First-principles data

beta-nickel(II) oxalate was studied in r2SCAN+U, where its shear modulus equals 48 GPa and its Young's modulus equals 116 GPa. Within DFT (r2SCAN), Sr5Pt2Zn5 (space group Cmcm) is found to have a shear modulus of 18 GPa and a Young's modulus of 48 GPa. NaBa3TaO6 (space group R-3c) was studied in DFT (r2SCAN), where its shear modulus equals 44 GPa and its Young's modulus equals 113 GPa. Within DFT-PBEsol, orthorhombic ZnGeN2 (space group Pna21) is found to have a shear modulus of 98 GPa and a Young's modulus of 249 GPa. Within DFT (r2SCAN), niobium carbide (Nb3C2) (space group Fddd) is found to have a shear modulus of 120 GPa and a Young's modulus of 307 GPa. yttrium titanium nitride (YTi4N5) (space group R-3m) was studied in DFT (r2SCAN), where its shear modulus equals 178 GPa and its Young's modulus equals 436 GPa. Within DFT (r2SCAN), Cu3GeP7 (space group P21/m) is found to have a shear modulus of 60 GPa and a Young's modulus of 146 GPa. the Pa-Fe-Al compound PaFeAl (space group P-62m) was studied in DFT (r2SCAN), where its shear modulus equals 43 GPa and its Young's modulus equals 113 GPa. Within r2SCAN+rVV10, bismuth indium selenide (Bi2In2Se5) (space group P-3m1) is found to have a shear modulus of 17 GPa and a Young's modulus of 43 GPa. Sn4In8Cd3CoAs16 (space group I-4m2) was studied in r2SCAN+rVV10, where its shear modulus equals 28 GPa and its Young's modulus equals 72 GPa. platinum germanide (Pt5Ge2) (space group C2/c) was studied in DFT (r2SCAN), where its shear modulus equals 55 GPa and its Young's modulus equals 151 GPa. Mn2Ge3O8 (space group C2/m) was studied in DFT (r2SCAN), where its shear modulus equals 55 GPa and its Young's modulus equals 148 GPa. mercury platinum sulfide (HgPt2S3) (space group R-3m) was studied in r2SCAN+rVV10, where its shear modulus equals 11 GPa and its Young's modulus equals 30 GPa. titanium gallium carbide (Ti6Ga2C) (space group P-3m1) was studied in DFT (r2SCAN), where its shear modulus equals 75 GPa and its Young's modulus equals 188 GPa. Within DFT (r2SCAN), gallium ruthenium oxide (GaRu2O6) (space group P321) is found to have a shear modulus of 120 GPa and a Young's modulus of 308 GPa. Within DFT (r2SCAN), gallium hafnium nitride (Ga2Hf5N3) (space group R-3m) is found to have a shear modulus of 122 GPa and a Young's modulus of 300 GPa. θ-dinickel silicide was studied in DFT (r2SCAN), where its shear modulus equals 68 GPa and its Young's modulus equals 185 GPa. Measurements on Ni2Si (Pnma) find a Young's modulus of 160.88 GPa. Within r2SCAN+rVV10, calcium gallium telluride (CaGa2Te4) (space group I422) is found to have a shear modulus of 17 GPa and a Young's modulus of 43 GPa. calcium molybdenum oxide (Ca3MoO6) (space group R-3) was studied in DFT (r2SCAN), where its shear modulus equals 51 GPa and its Young's modulus equals 135 GPa. rubidium calcium antimonide (RbCaSb) (space group P4/nmm) was studied in DFT (r2SCAN), where its shear modulus equals 10 GPa and its Young's modulus equals 26 GPa. Within DFT-PBEsol, iron monosilicide (space group Pm-3m) is found to have a shear modulus of 126 GPa and a Young's modulus of 326 GPa. In the lab, FeSi (P213) shows a shear modulus of 116.5 GPa (ultrasonic interferometry with synchrotron X-rays) and a Young's modulus of 310 GPa. InLiSi2O6 pyroxene was studied in DFT (r2SCAN), where its shear modulus equals 62 GPa and its Young's modulus equals 157 GPa. Within DFT (r2SCAN), the La-Co-Al compound La3Co2Al3 (space group Cmcm) is found to have a shear modulus of 25 GPa and a Young's modulus of 66 GPa. Within DFT (r2SCAN), potassium titanium oxide (K2Ti3O7) (space group P21/m) is found to have a shear modulus of 43 GPa and a Young's modulus of 112 GPa.